{"formula": "Ti5C2N3", "sg": "C2/m", "case": "neutral missing Ti atom (site 1 of 3), 30-atom supercell, referenced to the pure elements", "xc": "GGA-PBEsol", "formation energy [eV]": 5.4}
{"formula": "tetrataenite (FeNi)", "case": "(110) surface plane, 5.3 Å thick", "xc": "GGA-PBE", "surface energy [J/m2]": 2.4}
{"formula": "MnP-type palladium monogermanide", "sg": "Pnma", "measured": "volume 15.75 Å³/atom (diffraction)", "xc": "optB88-vdW", "volume [Å³/atom]": 17}
{"formula": "MgZn2Te3", "sg": "Imm2", "case": "(100) surface, 6.5 Å film", "xc": "r²SCAN", "electron affinity [eV]": 3.4}
{"formula": "gamma-indium monoselenide", "case": "atomically thin sheet, 2L", "measured": "InSe (layered, R3m): electron affinity 4.45 eV (few layers)", "xc": "PBE+D3(BJ)", "electron affinity [eV]": 4.6}
{"formula": "Ga3AlLi4C4", "sg": "P-43m", "xc": "GGA-PBEsol", "remark": "doubtful", "formation energy [eV/atom]": 0.0}
{"formula": "tantalum disulfide", "sg": "R-3m", "case": "atomically thin sheet, 1L nanosheet", "xc": "r2SCAN+D3(BJ)", "mean distance to the nearest neighbour [Å]": 2.468, "height between the outermost atoms [Å]": 3.029, "lattice constant a [Å]": 3.375}
{"formula": "HfWO4", "sg": "Cmmm", "case": "(010) surface, 3.5 Å film", "xc": "GGA-PBE", "work function [eV]": 4.7}
{"formula": "AlInP2", "sg": "P3m1", "case": "(11-20) surface plane, 14.0 Å thick", "xc": "LDA", "remark": "doubtful: it includes the strain energy of another functional's geometry", "surface energy [J/m2]": 0.8}
{"formula": "lanthanum", "case": "thin film exposing the (0001) face, ~9 Å thick, outermost La replaced by Sc", "xc": "rSCAN", "work function [eV]": 3.4}
{"formula": "HfVTe4", "sg": "P2/m", "case": "Bi substituting for V, 1 in 4", "xc": "vdW-DF-cx", "density of states within about 0.4 eV of the Fermi level [states/eV per atom]": 0.543, "spin polarisation near the Fermi level [%]": 51.78, "net spin moment of the cell [μB]": 3.359, "largest spin moment on one atom [μB]": 1.546}
{"formula": "zinc-blende gallium nitride", "case": "N-site O, on 1 of 16 sublattice sites", "xc": "GGA-PBE", "lattice constant a [Å]": 4.570, "mean distance from the doped site to its 4 nearest neighbours [Å]": 2.055, "change in volume per atom [%]": 1.438}
{"formula": "rutile tin dioxide", "sg": "P42/mnm", "case": "(100) surface plane, 9.5 Å thick", "measured": "SnO2 (rutile, P42/mnm): ionisation energy 8.5 eV", "xc": "GGA-PBEsol", "ionization potential [eV]": 8.1}
{"formula": "orthorhombic platinum silicide", "case": "(001) surface plane, 14.8 Å thick", "measured": "PtSi (Pnma): work function 4.97 eV", "xc": "LDA", "work function [eV]": 5.0}
{"formula": "Bi2SSe2", "sg": "R-3m", "case": "atomically thin sheet, 1L nanosheet", "xc": "r2SCAN+rVV10", "electron affinity [eV]": 5.0}
{"formula": "Al2GaLa2As", "sg": "Imm2", "xc": "GGA-PBEsol", "volume [Å³/atom]": 23}
{"formula": "Ta7ZrC8", "sg": "P2/m", "case": "C-site N (site 1 of 4), x_N = 12.5%", "xc": "r²SCAN", "density of states within about 0.4 eV of the Fermi level [states/eV per atom]": 0.287}
{"formula": "ZnP2", "sg": "P41212", "case": "(001) surface, 9.2 Å film", "xc": "HSE06@PBE", "ionization potential [eV]": 5.5}
{"formula": "epsilon-InAu3", "case": "(100) surface plane, 7.1 Å thick", "xc": "GGA-PBE", "remark": "doubtful: it includes the strain energy of another functional's geometry", "surface energy [J/m2]": 0.7}
{"formula": "ZrHfBe10", "sg": "P6/mmm", "case": "neutral Hf-on-Be antisite (site 2 of 3), 36-atom supercell, referenced to the pure elements", "xc": "GGA-PBEsol", "remark": "doubtful: it includes the strain energy of another functional's geometry", "formation energy [eV]": 3.8}
{"formula": "BiSbTe3", "sg": "P2/m", "xc": "PBE+D3(BJ)", "mean spacing of the layers [Å]": 9.989}
{"formula": "ZnMgSi2N4", "sg": "P21", "case": "N-site C (site 4 of 4), x_C = 6.25%", "xc": "WC", "net spin moment of the cell [μB]": 1, "largest spin moment on one atom [μB]": 0.338}
{"formula": "Ti3ZrO8", "sg": "P2", "case": "neutral missing Ti atom (site 1 of 3), 24-atom supercell, referenced to the pure elements", "xc": "GGA-PBEsol", "formation energy [eV]": 15.7}
{"formula": "MoSTe", "case": "atomically thin sheet", "xc": "GGA-PBEsol", "lattice constant a [Å]": 3.314, "mean distance to the nearest neighbour [Å]": 2.506, "height between the outermost atoms [Å]": 3.366, "mean distance from S to its 3 nearest neighbours [Å]": 2.412}